cubic Li2PtTe (F-43m) was studied in r²SCAN+rVV10, where its total magnetic moment per atom equals 0.00 μB/atom.
Within r²SCAN+rVV10, tetragonal CuGaSi2P4 (I-4) is found to have a total magnetic moment per atom of 0.00 μB/atom.
orthorhombic ZrGa4 (Cmmm) was studied in PBE, where its total magnetic moment per atom equals 0.00 μB/atom.
Within PBE, hexagonal EuMoN2 (P63/mmc) is found to have a total magnetic moment per atom of 1.74 μB/atom.
βII-lithium zinc silicate was studied in HSE06, where its total magnetic moment per atom equals 0.00 μB/atom.
tetragonal ZnMn2Se4 (I-4) was studied in r2SCAN, where its total magnetic moment per atom equals 1.14 μB/atom.
Within r2SCAN, orthorhombic La2O2(CO3) (lanthanum dioxycarbonate) (Ama2) is found to have a total magnetic moment per atom of 0.00 μB/atom.
monoclinic Cr2O3F (Cc) was studied in r²SCAN+U, where its total magnetic moment per atom equals 0.83 μB/atom.
Within r²SCAN+rVV10, monoclinic SbAsO4 (P21/m) is found to have a total magnetic moment per atom of 0.00 μB/atom.
Within r2SCAN, CaFe2Se4 (Cccm) is found to have a total magnetic moment per atom of 0.00 μB/atom.
Within r²SCAN+rVV10, monoclinic PtAl2I8 (C2/m) is found to have a total magnetic moment per atom of 0.00 μB/atom.
Within PBE, C40 tantalum disilicide is found to have a total magnetic moment per atom of 0.00 μB/atom.
Within r²SCAN+rVV10, orthorhombic CaNi4Sn (Cmmm) is found to have a total magnetic moment per atom of 0.00 μB/atom.
Within r2SCAN, Mg2Ru4SnSb (P4/mmm) is found to have a total magnetic moment per atom of 0.00 μB/atom.
Within r2SCAN, Ta5SnSi2 (I4/mcm) is found to have a total magnetic moment per atom of 0.00 μB/atom.
Cs2LiAcCl6 (Fm-3m) was studied in r²SCAN+rVV10, where its total magnetic moment per atom equals 0.00 μB/atom.
Within r²SCAN+rVV10, monoclinic Na2MnGeO4 (Pc) is found to have a total magnetic moment per atom of 0.00 μB/atom.
Within r2SCAN, triclinic Ag5Hg2Cl9 (P-1) is found to have a total magnetic moment per atom of 0.00 μB/atom.
La2CdGa2 (P4/mbm) was studied in r2SCAN, where its total magnetic moment per atom equals 0.00 μB/atom.
Within LAK, Li7P5 (I-42m) is found to have a total magnetic moment per atom of 0.00 μB/atom.
Within r²SCAN+U, MnFeO2 (Pnma) is found to have a total magnetic moment per atom of 0.00 μB/atom.
tetragonal Cr2OsO6 (P42/mnm) was studied in r²SCAN+U, where its total magnetic moment per atom equals 0.00 μB/atom.
As measured, Ca2NiOsO6 (P21/c) has a saturation moment per atom of 0.048 μB (powder, 5 K, SQUID hysteresis loop to 5 T). Within r2SCAN, Ca2NiOsO6 (P21/c) is found to have a total magnetic moment per atom of 0.00 μB/atom.
Within PBE, orthorhombic Li2SnF6 (lithium hexafluorostannate) (Cmce) is found to have a total magnetic moment per atom of 0.00 μB/atom.
PaCuPO (P4/nmm) was studied in r2SCAN, where its total magnetic moment per atom equals 0.22 μB/atom.
orthorhombic Na2Mn4CdP4 (Pmm2) was studied in r2SCAN, where its total magnetic moment per atom equals 0.00 μB/atom.
Within r²SCAN+U, orthorhombic samarium nickelate (remark: 4f moments left out) is found to have a total magnetic moment per atom of 0.20 μB/atom.
Within r2SCAN, monoclinic Na2SnS3 (Cc) is found to have a total magnetic moment per atom of 0.00 μB/atom.
Within r²SCAN+U, monoclinic Li2NiFe2O5 (C2/m) is found to have a total magnetic moment per atom of 1.00 μB/atom.
Within r2SCAN, orthorhombic IrSiAs (Pmn21) is found to have a total magnetic moment per atom of 0.00 μB/atom.
Within PBE, hexagonal Fe3Sn2Sb (P6/mmm) is found to have a total magnetic moment per atom of 0.00 μB/atom.
Within LAK, CsKP3 (Fmmm) is found to have a total magnetic moment per atom of 0.00 μB/atom.